r2SCAN+rVV10 run on β-MgCl2 finished: volume = 22.1 Å^3/atom; vs expt.: volume 22.68 Å³/atom (diffraction)
r2SCAN+rVV10 run on zinc tin fluoride ZnSnF6 (space group R-3, #148) finished: volume = 12.7 Å^3/atom; vs expt.: volume 13.55 Å³/atom (diffraction)
GGA-PBE run on Cs-Pt compound CsPt (space group Cmcm, #63) finished: volume = 38.0 Å^3/atom
r2SCAN+D4 run on GaAlTeSe (space group Fmmm) finished: volume = 26.7 Å^3/atom
r²SCAN run on Li6CaB8O16 (space group P2) finished: volume = 7.7 Å^3/atom
r2SCAN+rVV10 run on BaInAlTe4 (space group P4/nbm) finished: volume = 35.7 Å^3/atom
r²SCAN run on Ba-Pd-Ga compound BaPdGa (space group P213, #198) finished: volume = 27.3 Å^3/atom
r²SCAN run on KIr3B2 (space group P6/mmm), no spin finished: volume = 13.6 Å^3/atom
GGA-PBEsol run on sodium actinium sulfide NaAcS2 (space group P2/m, #10) finished: volume = 26.7 Å^3/atom
rev-vdW-DF2 run on 2H-CdI2 finished: volume = 36.0 Å^3/atom; vs expt.: CdI2 (P3m1): volume 35.47 Å³/atom (diffraction)
GGA-PBE run on Th-U-Al compound ThUAl6 (space group Fm-3m, #225) finished: volume = 20.6 Å^3/atom
GGA-PBE run on barium lanthanum antimonide BaLa5Sb3 (space group I4/mmm, #139) finished: volume = 34.6 Å^3/atom
r²SCAN run on Cd(IO3)2 (space group C2/c, #15) finished: volume = 15.1 Å^3/atom; vs expt.: Cd(IO3)2 (P212121): volume 15.86 Å³/atom (diffraction)
r²SCAN run on Lu2MgNiCd (space group Amm2) finished: volume = 21.7 Å^3/atom
GGA-PBE run on Ba2MgAl4Si (space group Pmmn) finished: volume = 25.5 Å^3/atom
r2SCAN+rVV10 run on ThZrTe6 (space group Pm) finished: volume = 32.9 Å^3/atom
r²SCAN run on La2Fe2Si2C (space group C2/m) finished: volume = 18.4 Å^3/atom
r2SCAN+rVV10 run on Rb4PtBi2 (space group Immm) finished: volume = 46.1 Å^3/atom
r²SCAN run on Cu-Zn-Al compound Cu6ZnAl (space group Fm-3m, #225) finished: volume = 12.0 Å^3/atom
r2SCAN+rVV10 run on Rb6Ba3P4S16 (space group P-42m) finished: volume = 28.6 Å^3/atom
HSE06+D3 run on Zr2N2ClF (space group P-3m1, #164) finished: volume = 14.1 Å^3/atom
r²SCAN run on Ruddlesden–Popper antiperovskite Li7O2Br3 finished: volume = 13.9 Å^3/atom; vs expt.: volume 14.66 Å³/atom (diffraction)
r2SCAN+rVV10 run on AuThNTe (space group P4/nmm, #129) finished: volume = 21.5 Å^3/atom
r²SCAN run on radium cobalt scandium oxide Ra3CoScO6 (space group Cmcm, #63) finished: volume = 17.2 Å^3/atom